| Compound | Symmetry | System | lab value | Method | Result |
|---|---|---|---|---|---|
| Sr$_2$HfGeO$_6$ | I4/m, tetragonal | - | - | r2SCAN meta-GGA | calculated electronic band gap 5.17 eV |
| CaSnS$_2$ | Pmmn, orthorhombic | - | - | vdW-DF-cx | mean atomic volume 23.6 Å³ per atom |
| SrNiSn | P2$_1$/c, monoclinic | - | - | r2SCAN meta-GGA | heat of formation -0.49 eV atom⁻¹ |
| diboron trioxide (B$_2$O$_3$) | Cc, monoclinic | - | B2O3 (P3121): volume = 9.05 Å³/atom (diffraction) | HSE06 hybrid DFT | mean atomic volume 12.3 Å³ per atom |
| KAgPdF6 | P312 | - | - | r2SCAN meta-GGA | ρ 3.91 g/cm³; signed distance to the hull of all other phases (positive above) 38 meV per atom; cohesive energy (E$_{coh}$) 3.30 eV atom⁻¹ |
| Ni$_6$Ga$_2$C | Fm$\bar{3}$m, cubic | double counting: fixed, kelvin: 600 | - | PBEsol+DMFT at 600 K with a fixed double counting, paramagnetic | band gap of the paramagnetic state from DMFT 0.0 eV; ratio of the DMFT effective mass to the band mass 1.3; γ$_{DMFT}$ per f.u. 19.8 mJ/(mol K²); largest screened local moment along one axis from paramagnetic DMFT 0.1 μB; largest instantaneous local magnetic moment along one axis from DMFT 1.03 μB |
| (H$_3$O)BPO$_4$(OH)·3H$_2$O | P1, triclinic | - | - | r2SCAN+rVV10 | ρ 2.06 g/cm³; cohesive energy (E$_{coh}$) 4.25 eV atom⁻¹ |
| SmOsSi3 | I4mm | - | - | DFT (PBE) | B$_0$ 126 GPa |
| Ta$_4$WNi$_2$Os | Pmma, orthorhombic | - | - | DFT (PBE) | heat of formation -0.29 eV atom⁻¹ |
| molybdenum(III) chloride (MoCl$_3$) | P$\bar{6}$2m, hexagonal | - | MoCl3 (phase not stated): formation enthalpy = -92.5 kcal/mol (298 K) | vdW-DF3-opt2 | heat of formation -1.06 eV atom⁻¹ |
| Cs$_4$VSiP$_4$ | P4$_2$/m, tetragonal | - | - | r2SCAN meta-GGA | heat of formation -0.60 eV atom⁻¹ |
| TlCu2I3 | Cmcm | - | - | r2SCAN+rVV10 | ρ 6.30 g/cm³; signed distance to the hull of all other phases (positive above) 32 meV per atom; cohesive energy (E$_{coh}$) 2.84 eV atom⁻¹ |